Simulation summary

strontium bismuth oxide SrBi₂O₆ (P6₃/mcm, #193), (101̄1)-oriented surface, 6.6 Å film; r²SCAN; ionization energy: 7.05 eV
Ta-Rh compound TaRh₇ (Fm3̄m, #225), point defect Oᵢ⁰, 32-atom cell, Rh-rich; MS-PBEl (remark: doubtful: it includes the strain energy of another functional's geometry); defect formation energy: 0.94 eV
MgCd₂SSe₂ (Imm2, #44); vdW-DF; mean electron mass: 0.15 m_e
gallium aluminum antimonide Ga₂Al₅Sb₇ (I4̄m2, #119), point defect Vac_Sb⁰ (site 4 of 4), 28-atom cell; r²SCAN; mean outward shift of the defect site's first shell of neighbours: -0.230 Å; largest shift of a host atom: 1.173 Å
Au-In compound Au₈In (C2/m, #12), point defect Vac_Au⁰ (site 2 of 3), 27-atom cell; GGA-PBEsol; density of states within about 0.4 eV of the Fermi level: 0.310 states/eV per atom
EuVO₄ (europium orthovanadate), thin (001)-oriented layer, about 11 Å thick; r²SCAN; electron affinity: 7.02 eV
Y-Cu-Al compound Y₂CuAl₇ (P4mm, #99), point defect Vac_Al⁰ (site 2 of 5), 30-atom cell, from the pure elements; GGA-PBEsol; defect formation energy: 0.27 eV
Mg₂SnSiAs₄ (I4̄, #82); PET-OMAD-S (machine-learned potential); bulk modulus: 54 GPa
ordered Ta₀.₅Nb₀.₅P (C2, #5), point defect Ti_Ta (site 2 of 2), 11.1% Ti; r²SCAN; calculated gap between filled and empty levels: 0.000 eV
lithium magnesium cobalt oxide Li₉Mg₂CoO₃ (P3̄m1, #164); PET-OMat-S (machine-learned potential) (remark: doubtful); energy of mixing from Li3MgO and Li3CoO in the Pm-3m structure: 5.343 meV/atom
Zr-Ir-Cu compound ZrIrCu (Cmcm, #63), (100)-oriented surface, 6.3 Å film; MACE-MPA-0 (machine-learned potential); surface energy: 1.77 J/m2
stannite copper cadmium germanium selenide (I4̄2m, #121), point defect Pb_Ge, 1 in 8; r2SCAN0; calculated widest gap near the Fermi level: 1.432 eV; calculated gap between filled and empty levels: 1.432 eV; vs measured: undoped Cu2CdGeSe4 (I-42m): band gap 1.29 eV (300 K)
HfTaSi, (001) film, about 7 Å thick (on the ordered crystal's own axes), with Zr for the outermost Hf; GGA-PBEsol; work function: 3.20 eV
W-Cr-Ga compound WCr₄Ga (F4̄3m, #216), point defect Pb_Ga, 1 in 4; r2SCAN-L; density of states within about 0.4 eV of the Fermi level: 0.795 states/eV per atom
V-Al compound V₃Al (Pm3̄n, #223), point defect Cr_Al, 1 in 8; r2SCAN+rVV10; density of states within about 0.4 eV of the Fermi level: 1.120 states/eV per atom; spin polarisation near the Fermi level: -11.87 %; net spin moment of the cell: 11.22 μB; largest spin moment on one atom: 1.584 μB
TiCu8 (I4/mmm), (110) surface, 10.9 Å film; GGA-PBEsol; work function: 4.59 eV